First-principles data

Task: estimate the DFT-r2SCAN result for ZrSnO₄ (zirconium tin oxide) (I4̄m2) ((001) biaxial strain, ε = +1.6%).
Answer: energy relative to the unstrained cell 5.403 meV/atom and mean in-plane stress, positive in tension 3.986 GPa

Task: estimate the DFT-PBEsol result for Ti₃Si₄C₇ (R3m).
Answer: lowest optical phonon at the zone centre (negative if imaginary) 36.28 cm⁻¹

Task: estimate the rev-vdW-DF2 result for Hf₂TiSe₃Te₃ (P3m1) (at 1.5 GPa).
Answer: computed band gap 0.0 eV

Task: estimate the MACE-MPA-0+D3(BJ) (machine-learned potential) result for CuC₄N₂H₄Cl₂ (C2/m) (at 6 GPa).
Answer: volume 10 Å³ per atom
In the lab, CuC4N2H4Cl2 (C2/m) at ambient pressure shows a volume of 11.75 Å³/atom (295 K, diffraction).

Task: estimate the r2SCAN+SOC result for TlAsSe2 (R3m) (remark: doubtful).
Answer: electron effective mass 0.22 electron masses

Task: estimate the LAK result for ordered CdSe₀.₅Te₀.₅ (R3̄m).
Answer: computed band gap 0.0 eV

Task: estimate the PET-MAD-S 1.6 (machine-learned potential) result for Hf₃Mo intermetallic (Immm) (at the lattice parameters of Ti₃Mo) (remark: without LO-TO splitting).
Answer: highest zone-center phonon 220 cm⁻¹

Task: estimate the r2SCAN+rVV10 result for HfWS₂Se₂ (C2/m) (at the lattice parameters of HfTiS₂Se₂).
Answer: density of states within about 0.2 eV of the Fermi level 0.641 states/eV per atom

Task: estimate the DFT (LDA) result for HfSn₂Se₄Te₂ (C2/m).
Answer: density of states within about 0.4 eV of the Fermi level 0.363 states/eV per atom

Q: What does DFT-r2SCAN give for ordered Sr₀.₅Ca₀.₅Te (R3m)?
A: The computed smallest direct gap is 2.772 eV.

Q: What does DFT-PBEsol give for half-Heusler ZrPdGe?
A: The formation energy is -0.8 eV per atom.

Task: estimate the DD-PBE0 result for Cs₂SrCdCl₆ (cesium strontium cadmium chloride) (Fm3̄m) ((110) biaxial strain, ε = +1.6%).
Answer: computed smallest direct gap 7.349 eV